First-principles data

With r2SCAN+SOC, we obtain for ScNbMoGa in Cmm2 an average volume per atom of 18 Å^3/atom.
Calculations on BaRh2GaAs in I4mm (+1% biaxial strain in the (100) plane) with SevenNet-0 (machine-learned potential) yield a lowest zone-center optical phonon frequency (negative if imaginary) of 56.47 cm⁻¹.
Calculations on La7In in Fm-3m (+1.5% uniaxial strain along [110]) with HISS yield a theoretical bandgap energy of 0.0 eV.
Calculations on MgCd2S2Se in Imm2 with PBEsol yield a lowest zone-center optical phonon frequency (negative if imaginary) of 48.57 cm⁻¹, a mean high-frequency relative permittivity of 5.774 and a polarization-averaged long-wavelength refractive index of 2.403.
With ωB97X, we obtain for Mg2Cd2HgTe5 in Imm2 (-0.8% biaxial strain in the (100) plane) (remark: doubtful: the k-mesh, or the interpolation on it, may be too coarse) a theoretical bandgap energy of 6.2 eV.
With r²SCAN, we obtain for NiSn4 in I4/mmm (-2.4% biaxial strain in the (001) plane) a theoretical bandgap energy of 0.0 eV.
With PBEsol+D3(BJ), we obtain for Cu4Sb in I4/m (remark: doubtful: it includes the strain energy of another functional's geometry) an E_f of 0.0 eV per atom.
Calculations on Au6ZnCu2 in P-1 with PBEsol (remark: doubtful: the cell and its end members may not have kept one structure) yield a mixing energy relative to Au2Cu and Au2Zn in the C2/m structure of -8.013 meV/atom.
With PBEsol, we obtain for Cd3Mg3S5Te in P3m1 (remark: without LO-TO splitting) an ω_max(Γ) of 374 cm⁻¹.
With MN15-L, we obtain for SnSi7 in Amm2 (on the lattice of GeSi7) a theoretical bandgap energy of 0.3 eV.
With vdW-DF3-opt2, we obtain for Si5Sn in I-4m2 (remark: without LO-TO splitting) an ω_max(Γ) of 471 cm⁻¹.
With r²SCAN, we obtain for YCo2P2 in I4/mmm an average volume per atom of 14 Å^3/atom.
Calculations on CdAsP in I212121 with DD-RSH-CAM yield a theoretical bandgap energy of 1.2 eV.
Calculations on MgY2In in Immm with AM05 yield a N(E) within ~0.4 eV of EF of 0.706 states/eV per atom.
With MACE-MPA-0 (machine-learned potential), we obtain for CaLaPt2Zn2 in P-3m1 (on the lattice of SrLaPt2Zn2) (remark: without LO-TO splitting) an ω_max(Γ) of 172 cm⁻¹.
Calculations on L12 FePd3 in Pm-3m (+3% biaxial strain in the (110) plane) with MEAM (force field) yield a lowest zone-center optical phonon frequency (negative if imaginary) of 103.9 cm⁻¹.
With PBEsol, we obtain for Fe2Ga2Ge in P-3m1 (remark: not the ground state) an E_f of -0.2 eV per atom.
With rev-vdW-DF2, we obtain for YSc2InN in P4/mmm an average volume per atom of 19 Å^3/atom.
Calculations on RbK2I3 in P-3m1 with PET-OMat-S (machine-learned potential) yield an arithmetic mean of the Voigt and Reuss shear moduli of 5.17 GPa, an E_VRH of 13.21 GPa, an elastic constant C11 of 16.23 GPa, an elastic constant C12 of 5.49 GPa, an elastic constant C13 of 7.64 GPa and an elastic constant C33 of 14.57 GPa.
With r²SCAN, we obtain for magnesium molybdate in C2/c an average volume per atom of 11 Å^3/atom. In the lab, MgMoO4 (C2/m) shows a volume of 13.23 Å³/atom (293 K, diffraction).
With HSE06, we obtain for ordered Hf0.5Ti1.5Ge in I4mm a theoretical bandgap energy of 0.0 eV.
Calculations on Mg3La in Pm-3m with PET-OMAD-S (machine-learned potential) yield an average volume per atom of 28 Å^3/atom. In experiments on Mg3La (Fm-3m), the volume is 26.16 Å³/atom (diffraction).
With HSE06, we obtain for CaLaZn3In in P3m1 (on the lattice of BaLaZn3In) (remark: without LO-TO splitting) an ω_max(Γ) of 156 cm⁻¹.
Calculations on Lu2YBiO6 in R3 (on the lattice of Lu2BiSbO6) with PBEsol yield a lowest zone-center optical phonon frequency (negative if imaginary) of 73.76 cm⁻¹, a mean high-frequency relative permittivity of 4.949, a polarization-averaged long-wavelength refractive index of 2.225 and a Δn (ne − no) of -0.068.
Calculations on TaNb3Rh4In2 in Amm2 with PBEsol yield an average volume per atom of 17 Å^3/atom.
Calculations on AgZn2 in P-3m1 with PET-OMat-S (machine-learned potential) (remark: without LO-TO splitting) yield an ω_max(Γ) of 174 cm⁻¹.
Calculations on BeHgPb2As4 in I-42m with PET-MAD-S 1.6 (machine-learned potential) yield an E_f of 0.0 eV per atom.
With PET-MAD-S 1.6 (machine-learned potential), we obtain for W2TiSi2C5 in R3m (+1% uniaxial strain along [0001]) an average volume per atom of 12 Å^3/atom.
With SevenNet-0 (machine-learned potential), we obtain for ZrTi3C2S2 in P3m1 a lowest zone-center optical phonon frequency (negative if imaginary) of 96.40 cm⁻¹.
With TPSSh, we obtain for orthorhombic copper germanate (-0.5% uniaxial strain along [010]) (remark: not the ground state) a magnetic moment per atom of 0.2 μB per atom.
With rSCAN, we obtain for VIrSn in F-43m an average volume per atom of 18 Å^3/atom.
Calculations on AlGa3GeSb2Te in Cm with r²SCAN yield a highest phonon frequency at q = 0 for the cell used in the calculation of 349.4 cm⁻¹ and a mixing energy relative to Ga4GeSb2Te and Al4GeSb2Te in the I-42m structure of 1.542 meV/atom.